DFT results

In2SnS [I-42d] / HSE06 / cell volume per atom: 31 Å^3/atom
Sn2PbTe3 [P6_322] / HSE03 / cell volume per atom: 34 Å^3/atom
Ti6PtAu [Pm-3] / PBEsol / computed electronic band gap: 0.0 eV
BaCu3O4 [Cmmm], +1.5% uniaxial strain along [001] / PBEsol / cell volume per atom: 15 Å^3/atom; vs expt.: unstrained BaCu3O4 (Cmmm): volume = 14.80 Å³/atom (diffraction)
WCu4 [I4/mmm] / PBEsol / min. optical phonon freq. at Γ (imag. as negative): 94.16 cm^-1
Ba2Al3Sn [Pmm2] / PET-OMat-S (machine-learned potential) / min. optical phonon freq. at Γ (imag. as negative): 62.89 cm^-1
SrCaC4N4S4 [C2] / AK13 (remark: doubtful) / average electron effective mass: 5.25 m₀
Sr2PtH4 [I4/mmm], +2% biaxial strain in the (001) plane / HSE06 / computed minimum vertical band gap: 1.942 eV / ΔE vs. the undeformed cell: 3.312 meV per atom / mean in-plane stress σ_∥ (positive = tensile): 1.738 GPa
Sc5GaN6 [Pmmm] / LDA (remark: doubtful: it includes the strain energy of another functional's geometry) / ΔE_f: -2.0 eV per atom
YLuZr [P3m1] / HSE06 / density of states N(E) averaged over approximately E_F ± 0.2 eV: 1.146 states/eV per atom / average Fermi velocity: 2.537 10⁵ m/s
Al5N2P2Sb [R3m] / HSE06 / cell volume per atom: 17 Å^3/atom
Y3SiC [Pm-3m], on the lattice of Sc3SiC / MACE-MPA-0 (machine-learned potential) / min. optical phonon freq. at Γ (imag. as negative): 109.5 cm^-1